DFT results

Mg6Zn7 (R-3m) was studied in r²SCAN, where its volume equals 17.2 Å³ per atom. Within r²SCAN, Au12ZnIn3 (Pmm2) is found to have a volume of 18.0 Å³ per atom. calcium ferrite-type CaAl2O4 was studied in HSE, where its volume equals 9.4 Å³ per atom. In experiments on CaAl2O4 (P21/c), the volume is 12.73 Å³/atom (diffraction). V4C3 (Cmmm) was studied in r²SCAN, where its volume equals 9.9 Å³ per atom. Ag2SeF6 (P4_2/mnm) was studied in r²SCAN+rVV10, where its volume equals 15.7 Å³ per atom. Within HSE, Pr7MoNi8Bi8 (F-43m) is found to have a volume of 23.6 Å³ per atom. Within r²SCAN, Zr3Cu4Ge2 (P-62m) is found to have a volume of 15.8 Å³ per atom. Within HSEsol, Hf3SnO8 (P1) is found to have a volume of 11.4 Å³ per atom. Within r²SCAN, Sc3RhC4 (C2/m) is found to have a volume of 11.6 Å³ per atom. When it is measured, the volume is 11.55 Å³/atom (diffraction). Y4Ru4O13F (Imm2) was studied in r²SCAN, where its volume equals 12.0 Å³ per atom. Within r²SCANh, Mg2Ge2As3P (C2) is found to have a volume of 23.8 Å³ per atom. MgGa2SnN4 (I-4) was studied in r²SCAN, where its volume equals 12.6 Å³ per atom. CaGaGe (P6_3/mmc) was studied in r²SCAN, where its volume equals 22.1 Å³ per atom. Experimentally, it has a volume of 22.31 Å³/atom (diffraction). Pb15TiO17 (Pmm2) was studied in r²SCAN, where its volume equals 19.6 Å³ per atom. Co2SbTe (P-6m2) was studied in r²SCAN+rVV10, where its volume equals 18.0 Å³ per atom. ScMoO2 (C2/c) was studied in r²SCAN+U+rVV10, where its volume equals 13.8 Å³ per atom.